| Compound | Space group | Case | Theory | Calculated E_gap [eV] | measured |
|---|---|---|---|---|---|
| γ-InSe | R3m, No. 160 | uniaxially strained by +3% along [0001] | PW91 | 0.5 | unstrained InSe (rhombohedral, R3m): band gap = 1.32 eV (indirect) |
| Mo3WSe2Te6 | P3m1, No. 156 | uniaxially strained by +0.75% along [0001] | HSE06@PBE | 0.8 | - |
| W2GaCuO8 | C2/c, No. 15 | biaxially strained by +2% in the (100) plane, cell otherwise fixed | PBEsol | 0.8 | - |
| GeC3O8 | C2 | +4.5% biaxial strain in the (001) plane | HSE06@PBE | 6.4 | - |
| WS2 | - | two-dimensional (2D) nanosheet | HSE06@PBE | 2.3 | - |
| AgYO2 | R-3m | - | HSE06@PBE | 2.6 | - |
| Li2TaNbO6 | R-3 | +2.4% biaxial strain in the (0001) plane | PBEsol0 | 4.9 | - |
| CuLi2NaO2 | I4mm, No. 107 | (001) plane strained biaxially by +3% | GW (G₀W₀@PBE) | 4.0 | - |
| SnCs2BrI5 | I4mm, No. 107 | (001) plane strained biaxially by +2.4% | PBEsol | 0.2 | SnCs2BrI5 (alloy, Fm-3m): optical gap = 1.38 eV (film, UV-vis-NIR absorption edge) |
| Mg3Sb2 | Pn-3m, No. 224 | - | HSE06@PBE | 0.9 | Mg3Sb2 (P-3m1): band gap = 0.82 eV (0 K) |
| PtHfSe2Te2 | - | two-dimensional (2D) nanosheet, isotropic in-plane strain of +1.5% | HSE06@PBE | 0.7 | - |
| Pt3Cs2S2Se2 | Fmm2, No. 42 | +3% [100] uniaxial strain, lateral dimensions fixed | HSE06@PBE | 2.4 | - |
| Hf2SrCaO6 | P4/mmm, No. 123 | - | HSE06@PBE | 5.6 | - |
| SnSi7 | Cm | - | HSE06@PBE | 0.6 | - |
| Zn4CdMg3O8 | Pm, No. 6 | (001) plane strained biaxially by +3% | r2SCAN | 1.7 | - |
| La3Si2N3O4 | Immm, No. 71 | (001) plane strained biaxially by +1.5% | vdW-DF-cx | 1.1 | - |